{"formula": "rhombohedral Ba3Al3SiGe2H3", "sg": "R3", "xc": "PBE+D3(BJ)", "electron effective mass m* [m_0]": 0.24}
{"formula": "trigonal NiAl2", "sg": "P-3m1", "xc": "LDA", "average volume per atom [Å³/atom]": 12.9}
{"formula": "tetragonal TiTaAl2", "sg": "I4/mmm", "xc": "PET-OMat-S (machine-learned potential)", "remark": "without LO-TO splitting", "highest optical phonon frequency at Γ [cm^-1]": 306}
{"formula": "rock salt LaS", "case": "under 1 GPa pressure", "xc": "GGA-PBEsol", "average volume per atom [Å³/atom]": 24.2, "measured": "LaS (Fm-3m) at ambient pressure: volume = 25.08 Å³/atom (diffraction)"}
{"formula": "tetragonal Li2InGaTe4", "sg": "I-4", "xc": "PET-OMAD-S (machine-learned potential)", "formation energy from the elements [eV/atom]": -0.58}
{"formula": "zinc-blende BP", "sg": "F-43m", "case": "at 4 GPa", "xc": "HSE", "theoretical lowest direct bandgap [eV]": 4.426, "measured": "BP (F-43m): smallest direct gap = 4.25 eV (film, photo- and electroreflectance)"}
{"formula": "AlBAs2", "sg": "P-4m2", "case": "+0.5% uniaxial strain along [100]", "xc": "HSE06@PBE", "theoretical bandgap [eV]": 1.31}
{"formula": "cubic BAs", "sg": "F-43m", "xc": "MACE-MPA-0 (machine-learned potential)", "average volume per atom [Å³/atom]": 13.9, "measured": "volume = 13.63 Å³/atom (diffraction)"}
{"formula": "hexagonal AuAg2Sn", "sg": "P-6m2", "xc": "PET-OMat-S (machine-learned potential)", "c11 [GPa]": 84.15, "c12 [GPa]": 91.02, "c13 [GPa]": 51.18, "c33 [GPa]": 129.5, "c44 [GPa]": 5.92}
{"formula": "rhombohedral HfSiC2", "sg": "R3m", "case": "keeping the TiSiC2 lattice", "xc": "GGA-PBEsol", "remark": "doubtful", "electron effective mass m* [m_0]": 0.43}
{"formula": "tetragonal Cu2ICl", "sg": "P-4m2", "xc": "PET-OMAD-S (machine-learned potential)", "remark": "doubtful: the cell and its end members may not have kept one structure", "energy relative to the composition-weighted average of CuI and CuCl in their F-43m forms [meV atom⁻¹]": 26.20}
{"formula": "hexagonal ZrMoNb2N4", "sg": "P-6m2", "xc": "GGA-PBEsol", "remark": "without LO-TO splitting", "highest optical phonon frequency at Γ [cm^-1]": 652}